First-principles data

At the r2SCAN level, monoclinic HfO2 (space group P21/c) shows an E_coh of 7.85 eV/atom. In the lab, it shows a cohesive energy of 7.6959 eV per atom (monoclinic, 0 K). According to RPBE, KIn(TeO₃)₂ (space group Pnma, No. 62) has a volume per atom of 19 A^3/atom. In the lab, KIn(TeO3)2 (Pnma) shows a volume of 16.01 Å³/atom (298 K, diffraction). At the PBE+D3, Reuss's bound, as under hydrostatic pressure level, brucite (Mg(OH)₂) shows a B0 of 50 GPa. In experiments on it, the bulk modulus is 42 GPa (brucite). At the LDA level, RbCaF3 (space group Pm-3m) shows a formation energy from the elements of -3.7 eV/atom. According to BLYP, Bi2MoO6 (space group P21/c) (remark: it relaxed far from the starting structure) has a static εr of 33. According to revPBE, MnP-type CoP has a B0 of 187 GPa. At the r²SCANh level, BiVO2(SeO3)2 (space group P21/c) shows a calculated minimum direct energy gap of 3.56 eV. At the HSE06+D3 level, Ba3NiTa2O9 (space group P-3m1) shows an ion-clamped dielectric constant of 4.36. At the r²SCAN+D3 level, KAg₂SbS₃ (space group P1̄, No. 2) shows a unit-cell parameter a of 6.720 Å, a cell parameter along the b axis of 9.325 Å, a c-axis lattice parameter of 10.824 Å, a unit-cell parameter α of 90.44 °, an angle β between lattice vectors a and c of 93.28 ° and a γ of 90.82 °. According to BLYP, GdIn₃ intermetallic (space group Pm3̄m, No. 221) (remark: in its own antiferromagnetic order) has a net spin moment of 0.0 μB/atom. According to PBE, tetragonal Mn₂B has a formation energy from the elements of -0.4 eV/atom. Experiment gives Mn2B (I4/mcm) a formation enthalpy of -91.6 kJ/mol (tetragonal, 298 K). According to RPBE, beta-GaS (space group P63/mmc) (remark: it relaxed far from the starting structure) has a calculated minimum direct energy gap of 2.09 eV. When it is measured, the smallest direct gap is 3.1 eV (hexagonal layered). According to optB86b-vdW, CsCl-type CsBr (space group Pm-3m) has a second-order elastic constant C33 of 32.3 GPa, a second-order elastic constant C44 of 10.1 GPa and a second-order elastic constant C66 of 10.1 GPa. Experimentally, it has a C44 of 7.5 GPa (CsCl type, single crystal, 298 K). At the LAK level, the indium arsenide InAs shows a B0 of 52 GPa. In experiments on it, the bulk modulus is 57.2 GPa. At the PBE level, La₂O₂Te (space group I4/mmm, No. 139) shows a c-axis lattice parameter of 13.208 Å. When it is measured, a = 4.119, c = 13.085 Å (powder X-ray diffraction). At the r2SCAN level, NaCl-type LiH (at the r2SCAN+D4 geometry) (remark: of the electrons alone, at long wavelengths) shows a refraction index of 1.98 and an optical birefringence of 0.000. Experimentally, it has a refractive index of 1.9847 (at 589.2 nm, 298 K, prism refraction). At the LAK level, LiBO2 (space group P21/c) shows a volume per atom of 9 A^3/atom. As measured, it has a volume of 9.26 Å³/atom (diffraction). According to r²SCAN+rVV10, corrected for spin-orbit coupling, Ba₂V₄Te₃O₁₈ (space group C2/c, No. 15) has a calculated minimum direct energy gap of 3.19 eV. According to revPBE, the barium yttrium gallium telluride Ba₂YGaTe₅ (space group Cmc2₁, No. 36) has a volume per atom of 38 A^3/atom. As measured, Ba2YGaTe5 (Cmc21) has a volume of 34.73 Å³/atom (153 K, diffraction). At the revPBE level, CsSCN (space group Pnma, No. 62) (remark: it relaxed far from the starting structure) shows a volume per atom of 37 A^3/atom. In experiments on it, the volume is 26.31 Å³/atom (diffraction). At the HSE06 level, Heusler Co₂TiSi shows a unit-cell parameter a of 5.731 Å. Experiment gives it a = 5.729 Å (powder X-ray diffraction). According to HSEsol, Zr₂InC MAX phase has a unit-cell parameter a of 3.327 Å and a c-axis lattice parameter of 14.908 Å. Experiment gives it a = 3.34, c = 14.91 Å (MAX phase). At the rVV10 level, LuNi intermetallic (space group Pnma, No. 62) shows a formation energy from the elements of -0.5 eV/atom. As measured, LuNi (Pnma) has a formation enthalpy of -94.59 kJ/mol (powder, high-temperature direct synthesis calorimetry). At the r²SCAN+D3 level, B1 GdAs shows a Gd spin moment of 7.03 μB. At the optB88-vdW level, perovskite NdGaO₃ (remark: without LO-TO splitting) shows a highest-frequency Γ mode without LO–TO splitting of 648 cm-1. According to r2SCAN, orthorhombic I (space group Cmce) has a longitudinal sound velocity of 1.91 km s⁻¹, a S-wave velocity VS of 1.14 km s⁻¹ and a T_Debye of 92.8 K. In the lab, it shows a Debye temperature of 106 K (measured at about half the Debye temperature). According to PBE, B1 ScN has a volume per atom of 11 A^3/atom. In the lab, it shows a volume of 10.94 Å³/atom (diffraction). According to CAM-B3LYP, Ba₃Er₂P₄S₁₆ (space group Pbcn, No. 60) (at the r2SCAN geometry) (remark: 4f levels left out) has a calculated minimum direct energy gap of 6.36 eV. At the r2SCAN level, wolframite-type InNbO₄ shows an E_coh of 5.85 eV/atom. According to r2SCAN, hexagonal InGaO₃ has an E_coh of 4.69 eV/atom. According to optB88-vdW, the lithium calcium osmium oxide LiCa₃OsO₆ (space group R3̄c, No. 167) has a volume per atom of 12 A^3/atom. When LiCa3OsO6 (R-3c) is measured, the volume is 12.17 Å³/atom (290 K, diffraction). According to r2SCAN, the calcium niobium oxide CaNb₂O₆ (space group Pbcn, No. 60) has an ion-clamped dielectric constant of 4.37.